With DFT (r2SCAN), we obtain for BiHfMg₂O₆ (R3, rhombohedral) a volume of 11.9 Å³/atom.
With PET-OMat-S (machine-learned potential), we obtain for Sn₄Ag₂Au (C2/m, monoclinic) (-3% biaxial strain in the (001) plane) a volume of 23.7 Å³/atom.
Calculations on Al₃B₅N₅P₃ (P3m1, trigonal) with r2SCAN+rVV10 yield a volume of 10.5 Å³/atom.
With DFT (r2SCAN), we obtain for MgPd2Si2 (Cmcm) a volume of 16.3 Å³/atom.
With hybrid DFT (HSE06), we obtain for Sn₅Ru₆P (Immm, orthorhombic) a volume of 15.7 Å³/atom.
With MACE-MPA-0 (machine-learned potential), we obtain for Mn₂BaAs₂ (I4/mmm, tetragonal) (+2% biaxial strain in the (100) plane) a volume of 21.1 Å³/atom.
With HSE03, we obtain for Ni₂N (Pbcn, orthorhombic) a volume of 9.3 Å³/atom.
Calculations on Co₈AgNiPt₂ (P2/m, monoclinic) with DFT (r2SCAN) yield a volume of 12.3 Å³/atom.
Calculations on half-Heusler TiNiGe (F-43m) (+0.8% uniaxial strain along [111]) with SevenNet-l3i5 (machine-learned potential) yield a volume of 14.9 Å³/atom.
With DFT-PBEsol, we obtain for CoCu₂Ba₂O₂Se₂ (I4/mmm, tetragonal) a volume of 17.5 Å³/atom.
Calculations on Bi₂Rh₂Ba (I4/mmm, tetragonal) with DFT (r2SCAN) yield a volume of 26.5 Å³/atom.
With SevenNet-0 (machine-learned potential), we obtain for Cr₇Nb₆ (R3̄m, rhombohedral) a volume of 14.9 Å³/atom.
With PET-OMat-S (machine-learned potential), we obtain for Np₂Te₅ (P4₂/nmc, tetragonal) (+1% uniaxial strain along [110]) a volume of 29.6 Å³/atom.
With DFT-PBEsol, we obtain for Zn₂Ag₂Sr₃P₄ (P3̄m1, trigonal) a volume of 21.6 Å³/atom.
Calculations on Ni₃PdTi₂HfP₄ (Pm, monoclinic) (-1% biaxial strain in the (001) plane) with DFT (r2SCAN) yield a volume of 14.0 Å³/atom.
With DFT (r2SCAN), we obtain for Sc₄P₃S (Cmmm, orthorhombic) (-1.6% biaxial strain in the (100) plane) a volume of 18.1 Å³/atom.
With r2SCAN+SOC, we obtain for MgBa₅ (P4/mmm, tetragonal) a volume of 58.9 Å³/atom.
With DFT (r2SCAN), we obtain for ZnIn4P4Se (R3m) a volume of 25.2 Å³/atom.
Calculations on IrSbTe (P2₁/c, monoclinic) with mBEEF yield a volume of 22.4 Å³/atom.
Calculations on TaCr₃Cu₂S₈ (R3̄m, rhombohedral) (spins parallel) with DFT (r2SCAN) yield a volume of 17.6 Å³/atom.
Calculations on AlMoGe (I4mm, tetragonal) with MS-B86bl yield a volume of 15.1 Å³/atom.
Calculations on AgCuPd₆Ca₈ (Fmm2, orthorhombic) with CHGNet 0.3.0 (machine-learned potential) yield a volume of 24.0 Å³/atom.
With rev-vdW-DF2, we obtain for Sn₅MgO₆ (P4mm, tetragonal) (at 6 GPa) a volume of 15.4 Å³/atom.
Calculations on Ag3PO4 (P-43n) (+1.6% uniaxial strain along [001]) with DFT-PBEsol yield a volume of 13.4 Å³/atom. As measured, unstrained Ag3PO4 (P-43n) has a volume of 13.68 Å³/atom (diffraction).